GGA-PBE run on PtZnO2 (P4/nmm), sheet, 2 layers finished: electron affinity = 5.1 eV
PBE0@PBE run on HfZrO4 (P21/m, monoclinic) finished: calculated smallest direct gap = 7.042 eV
GGA-PBEsol run on TaGe2, (0001) film, around 11 Å in thickness finished: work function = 4.4 eV
vdW-DF-cx run on SnPtSSe3 (P3m1), neutral Sn-on-Pt antisite, 24-atom cell finished: density of states within about 0.4 eV of the Fermi level = 0.148 states/eV per atom
PBE+D3(BJ) run on Sb2Te3 (Pnma, orthorhombic) (remark: without LO-TO splitting) finished: highest zone-center phonon frequency = 166 cm⁻¹ [measured: Sb2Te3 (rhombohedral, R-3m): highest zone-centre phonon = 165 cm⁻¹ (Raman spectroscopy)]
r²SCAN+D3(BJ)-ATM run on ScGaYAlN4 (Pm), neutral N vacancy (next to 2 Ga, 1 Sc and 1 Y), 32-atom cell, from the pure elements (remark: doubtful: it includes the strain energy of another functional's geometry) finished: formation energy = 3.3 eV
BLYP run on ZrPtSi2 (Pmn21, orthorhombic), (100)-oriented surface, film 8.2 angstroms in thickness finished: density of states within about 0.2 eV of the Fermi level = 0.380 states/eV per atom
SCAN run on Li3Ga2 (R-3m, rhombohedral), neutral Li-on-Ga antisite, 35-atom host supercell, Ga-rich regime (remark: doubtful: it includes the strain energy of another functional's geometry) finished: formation energy = 1.5 eV
r²SCAN run on LiFeSSe (P3m1, trigonal), (11-20)-oriented surface, film 7.0 angstroms in thickness (remark: doubtful) finished: surface energy = 0.0 J/m²
GGA-PBEsol run on TiMoN (Imma), (110) surface, 4.5 Å film finished: density of states within about 0.2 eV of the Fermi level = 0.972 states/eV per atom
GGA-PBE run on In3AlNP3 (Amm2, orthorhombic), neutral In vacancy (next to 2 N and 2 P), 32 atoms per supercell finished: mean outward shift of the defect site's first shell of neighbours = 0.223 Å, largest shift of a host atom = 0.589 Å
GGA-PBEsol run on HfTa2NbC4 (C2/m, monoclinic), neutral Hf vacancy, 32 atoms per supercell finished: density of states within about 0.4 eV of the Fermi level = 0.264 states/eV per atom
LDA run on MgZn4S5 (Imm2, orthorhombic), (100)-oriented surface, film 5.7 angstroms in thickness (remark: doubtful: it includes the strain energy of another functional's geometry) finished: surface energy = 0.8 J/m²
GGA-PBE run on alpha-Rh2O3, (0001)-oriented surface, film 9.4 angstroms in thickness finished: ionization potential = 5.0 eV
HSE run on B2CTe, sheet (remark: doubtful: this k-mesh is coarse for a metal) finished: work function = 2.7 eV
GGA-PBE run on Au2O3 (Fdd2, orthorhombic), N-for-O substitution (2-fold site), 5.56% N doping finished: lattice constant a = 10.63 Å, lattice constant b = 12.99 Å, lattice constant c = 4.050 Å, mean distance from the doped site to its 2 nearest neighbours = 1.962 Å, change in volume per atom = 0.489 %
r²SCAN run on ε-Cu3Sn (Pmmn, orthorhombic), (100)-oriented surface, film 6.4 angstroms in thickness finished: work function = 4.7 eV
GGA-PBE run on InAl3O6 (R3), Cd substituting for In, 1 in 4 finished: calculated widest gap near the Fermi level = 3.319 eV, calculated gap between filled and empty levels = 0.000 eV
GGA-PBEsol run on Mg2ZnO3 (C2/c), In substituting for Zn, 1 in 6 (remark: doubtful: it includes the strain energy of another functional's geometry) finished: substitution energy = 2.2 eV
r²SCAN run on D024 HfPd3, neutral Hf vacancy (site 2 of 2), 32 atoms per supercell finished: density of states within about 0.4 eV of the Fermi level = 0.296 states/eV per atom
GGA-PBEsol run on MnAu4 (I4/m, tetragonal), (110)-oriented surface, film 4.6 angstroms in thickness finished: net magnetic moment = 0.8 μB per atom
PBE0@PBE run on orthorhombic MgSiN2 (Pna21, orthorhombic), (010)-oriented surface, film 16.2 angstroms in thickness finished: ionization potential = 6.8 eV
GGA-PBE run on Fe2Co2Ni (C2/m) finished: density of states within about 0.2 eV of the Fermi level = 0.937 states/eV per atom, spin polarisation near the Fermi level = -64.50 %, largest spin moment on one atom = 2.599 μB
MS2 run on MnCuIn4 (I422) (remark: not the ground state) finished: net magnetic moment = 0.5 μB per atom
GGA-PBE run on TiSiC2 (R3m, rhombohedral), (11-20)-oriented surface, film 4.8 angstroms in thickness (remark: doubtful: the gap is so narrow that the bands may be crossed or inverted) finished: calculated band gap = 0.1 eV
MACE-MPA-0 (machine-learned potential) run on Y2TaNbO8 (P1, triclinic) finished: bulk modulus = 145 GPa
r²SCAN+rVV10 run on W2Mo2Se7Te (Cm, monoclinic) finished: lattice constant a = 27.24 Å, lattice constant b = 3.333 Å, lattice constant c = 5.766 Å
GGA-PBE run on quartz-type GeO2, (0001)-oriented surface, film 5.8 angstroms in thickness finished: mean distance to the nearest neighbour = 1.712 Å, distance between the film's outermost nuclei = 5.104 Å, shortest distance between two atoms = 1.640 Å
GGA-PBEsol run on InCu3O2 (P2, monoclinic) finished: lowest optical phonon at the zone centre (negative if imaginary) = -51.21 cm⁻¹
MACE-MPA-0 (machine-learned potential) run on rhombohedral BiAlO3 (R3c, rhombohedral), (11-20)-oriented surface, film 10.7 angstroms in thickness finished: surface energy = 0.8 J/m²
GGA-PBEsol run on RuIr (P4/mmm, tetragonal), (110)-oriented surface, film 11.4 angstroms in thickness finished: mean distance to the nearest neighbour = 2.608 Å, distance between the film's outermost nuclei = 9.349 Å, shortest distance between two atoms = 2.579 Å
PBE+D3(BJ) run on WMoSe3Te (P3m1, trigonal) finished: lattice constant a = 3.328 Å, lattice constant c = 25.94 Å